Simulation summary

Pb15Tm8MgSb8O48 (P1, #1) | r2SCANh | formation enthalpy -2.12 eV atom⁻¹
Sc4AgCd3(104) surface (P4/mmm, #123) | r2SCAN | work function φ 3.90 eV
HgCd2Te3 (Cc, #9) | r2SCAN | r2SCAN electronic dielectric constant 9.36
HfSiTe (P4/nmm, #129) | r2SCAN+D4 | formation enthalpy -0.81 eV atom⁻¹
Ti2MnFe3 (P63/mmc, #194), temperature: 1200 | PET-OMat, by classical dynamics at 300 K | linear thermal expansivity at room temperature by molecular dynamics using a universal machine-learned force field 11.2 ppm/°C
NiGeO3 (R-3, #148) | HSE06 | max. atomic moment 1.71 μ_B | magnetisation μ_0M 0.00 T | energy of the lowest non-ferromagnetic order relative to the ferromagnetic state -2 meV per magnetic atom
orthorhombic ZnSiN2 | HSE06 | N_v*K* (electrons, HSE06) 1 | m_e* (HSE06, lightest direction) 0.34 m_e | HSE06 electron effective mass along the heaviest direction 0.39 m_e | HSE06 minimum direct CB1–CB2 splitting near the CBM 1.92 eV | assured Fermi surface complexity factor for electrons from HSE06 1 | assured conduction-band density of states effective mass at the HSE06 level 0.35 m_e
SrGa2Se4 (Cccm) | r2SCAN+rVV10 | degree of elongation of the equilibrium particle shape 1.614 | Wulff shape flatness 1.02 | relative area of the most exposed facet family in the Wulff construction 52 % | area-averaged γ of the equilibrium crystal shape (ECS) 0.46 J/m2 | energy of formation for a particle 5 nanometres in size -1.127 eV atom⁻¹ | sphericity of the Wulff shape 0.88
CaO3 (Aea2), (010) surface | r2SCAN | surface energy per unit area 0.67 J/m2
ordered MgTe0.75S0.25 (P-43m, #215) | the study of doping limits (r2SCAN+rVV10, against HSE06's band edges) | depth of the n-type pinning level below the bottom of the conduction band -0.54 eV | p-type doping limit above the VBM 0.57 eV | lower of the two doping limits, each measured into the gap from its band edge -0.54 eV
orthorhombic CaSnO3 | HSE06 (on a learned potential's structures, which DFT didn't relax again where its forces were small, with any size correction from that potential's own relaxations, and in HSE06's lattice) | HSE06-calculated migration energy E_m of Cu_i along the easiest route 0.539 eV
Ca2Zr3O8 (C2/m, #12) | an optimally tuned hybrid with spin-orbit coupling | calculated energy band gap 6.30 eV
Te17Se12(10-1) surface (P1, #1) | r2SCAN+rVV10 (remark: may be polar) | surface energy per unit area 0.26 J/m2
ordered Sb2Te1.5S1.5 (Cm, #8) | HSE06 | calculated energy band gap 0.32 eV
Ca7Mg4PdO12 (Cm, #8), non-spin-polarized | PBE0 | calculated energy band gap 3.68 eV
ordered AgGaSe0.5S1.5 (C2, #5) | r2SCAN+rVV10 | K_0 67 GPa
ZrSnTe (P4/nmm, #129) | r2SCAN | formation enthalpy -0.78 eV atom⁻¹
ordered PbBr0.5Cl1.5 (C2/m, #12) | r2SCAN+rVV10 | formation enthalpy -1.29 eV atom⁻¹
HgIn4Te3(010) surface (P2/c, #13) | r2SCAN+rVV10 | work function φ 4.25 eV
In17Al18SiP36 (Pm, #6) | r2SCANh | average volume per atom 22.6 A^3/atom
BaSn2O5 (Cmce, #64) | HSE06 | magnetization M 0.00 μ_B/atom
ThCoSi3(112) surface (I4mm, #107), non-spin-polarized | r2SCAN | surface energy per unit area 1.43 J/m2
CsFeCl4 (Pnma, #62) | r2SCAN+U+rVV10 | calculated lowest direct bandgap 2.83 eV
Ba3As2P (P-62m, #189) | HSE06 | calculated lowest direct bandgap 1.16 eV | bandgap calculated with spin–orbit coupling (SOC) 0.93 eV | crystallographic density D_x 4.67 g/cc | energy relative to the most stable decomposition products -4 meV/atom
ordered Mg0.25Cd0.75S (P-43m, #215), point defect Sb_{S} | the study of a defect (r2SCAN+rVV10, against HSE06's band edges) | defect formation enthalpy at mid-gap E_F under the growth conditions most favourable to the defect 1.89 eV
Ca2Si5N8 (Cc, #9) | r2SCAN | magnetization M 0.00 μ_B/atom
HgCd2S3 (Cc) | r2SCAN (remark: no self-trapped carrier was found) | self-trapped hole (STH) binding energy 0.00 eV
BaMo3O10(100) surface (P21/c, #14) | r2SCAN | H2 adsorption energy ΔE_ads in the molecular state from r2SCAN -0.08 eV
CeCo3Cu2 (P6/mmm), (11-21) surface | RPBE | surface energy per unit area 1.34 J/m2
alpha-Si3N4(3-1-21) surface | r2SCAN (remark: may be polar) | surface energy per unit area 3.04 J/m2 [experiment: Si3N4 (phase not stated): mean surface energy = 1.8 J/m² (clean powder surface)]
beta-Ga2O3 (C2/m, #12), point defect Ni_{i} | r2SCAN, against HSE06's band edges | E_C − E_D 0.75 eV | deepest defect level measured from the nearest band edge 2.00 eV
orthorhombic VIr | r2SCAN | average volume per atom 13.6 A^3/atom [experiment: volume = 13.67 Å³/atom (diffraction)]